{"formula": "HgZnCl₄", "case": "2D sheet", "xc": "LAK", "ionization potential [eV]": 7.87}
{"formula": "hexagonal Sc₂GaAlO₆", "sg": "P6̄m2", "case": "(101̄0) biaxial strain, ε = -1.5%", "xc": "MACE-MPA-0 (machine-learned potential)", "cell volume per atom [Å³ per atom]": 10.8}
{"formula": "hexagonal TaNbVN₃", "sg": "P6̄", "case": "(0001) biaxial strain, ε = -3%", "xc": "PBE", "a-axis lattice constant [Å]": 4.979, "cell parameter along the c axis [Å]": 2.886, "D_calc [g/cm³]": 9.830, "mean nearest-neighbour distance [Å]": 2.028, "shortest V–X distance (X in the first shell) [Å]": 2.073, "largest V–ligand distance in the first coordination shell [Å]": 2.073}
{"formula": "monoclinic SnSiS₂Se₂", "sg": "P2/m", "case": "with the lattice vectors of SnGeS₂Se₂", "xc": "PBE+D3(BJ)", "mean nearest-neighbour distance [Å]": 2.448, "mean distance d_avg of the 6 nearest atoms from the Si site [Å]": 2.467}
{"formula": "rhombohedral SnSi₄C₃Ge₂", "sg": "R3m", "case": "P = 6 GPa", "xc": "WC", "DOS within ~0.2 eV of E_F [states/eV per atom]": 0.131}
{"formula": "Zn2Hg2S2TeSe", "sg": "Pm", "xc": "PET-OMat-S (machine-learned potential)", "remark": "without LO-TO splitting", "highest-frequency Γ mode without LO–TO splitting [1/cm]": 281}
{"formula": "tetragonal TiVO₄", "sg": "I4̄m2", "case": "(110) biaxial strain, ε = +1%", "xc": "PBE", "net spin moment [μ_B/atom]": 0.17}
{"formula": "KH2PO3S", "sg": "Cm", "case": "+1% biaxial strain in the (010) plane, other dimensions held", "xc": "PBEsol", "mean nearest-neighbour distance [Å]": 1.508, "shortest P–X distance (X in the first shell) [Å]": 1.555, "largest P–ligand distance in the first coordination shell [Å]": 1.583}
{"formula": "monoclinic La₂ScTiO₆", "sg": "Pm", "xc": "PBEsol", "ΔH_f [eV per atom]": -3.38}
{"formula": "α-Ga₄GeO₈", "xc": "BLYP", "cell volume per atom [Å³ per atom]": 11.9, "measured": "volume 10.84 Å³/atom (diffraction)"}
{"formula": "orthorhombic WMoGeSi₃", "sg": "Amm2", "case": "-0.75% axial strain in the [010] direction", "xc": "PBE", "a-axis lattice constant [Å]": 4.607, "cell parameter along the b axis [Å]": 4.565, "cell parameter along the c axis [Å]": 7.978, "D_calc [g/cm³]": 8.643, "mean nearest-neighbour distance [Å]": 2.620, "shortest Ge–X distance (X in the first shell) [Å]": 2.640}
{"formula": "Cu2O", "sg": "Pn-3m", "xc": "LDA", "cell volume per atom [Å³ per atom]": 12.1, "measured": "volume 12.96 Å³/atom (diffraction)"}